DFT results

1. As2Te2Se in R3m, on the lattice of As2Te2S: PBE+D3(BJ) (remark: without LO-TO splitting) highest zone-center phonon 215 cm⁻¹
2. ordered Ba0.5Sr0.5TiO3 in Cm, (001)-plane biaxial strain: +4.5%: DFT-PBEsol (remark: without LO-TO splitting) highest zone-center phonon 745 cm⁻¹
3. Mo2Co in Fm-3m, at 3 GPa: DFT-PBE density of states within about 0.2 eV of the Fermi level 1.227 states/eV per atom, mean Fermi velocity 3.458 10⁵ m/s
4. Bi2CaO6Sn in R-3: hybrid DFT (HSE06) computed smallest direct gap 3.982 eV
5. In2S6Zn3 in P3m1, uniaxial strain ε = +2.25% along [1-100]: hybrid DFT (HSE06) computed band gap 0.8 eV; vs experiment: In2S6Zn3 (P3m1): optical gap = 2.74 eV (extrapolated as for an indirect gap, at room temperature, by diffuse reflectance, on a powder)
6. Co5B2P in I4/mcm: DFT-PBE magnetic moment 0.3 μB per atom
7. CaO2Zn in P3m1, P = 0.5 GPa: CHGNet 0.3.0 (machine-learned potential) volume 15 Å³ per atom
8. ScTaInC in P63mc: PET-OMAD-S (machine-learned potential) lowest optical phonon at the zone centre (negative if imaginary) 49.16 cm⁻¹
9. ordered AlAs0.6Sb0.4 in R3m: DFT-PBEsol hole mass (harmonic mean over directions) 0.211 m_e
10. ordered In0.5Sc0.25Al0.25N in Cm: AM05 computed band gap 1.4 eV
11. B6N5As in P-6m2: r2SCAN+D3(BJ) volume 11 Å³ per atom
12. HfSe2, sheet, uniaxial strain εyy = +2.4%, y in-plane and ⊥ shortest lattice vector: DFT-PBEsol lowest optical phonon at the zone centre (negative if imaginary) 95.94 cm⁻¹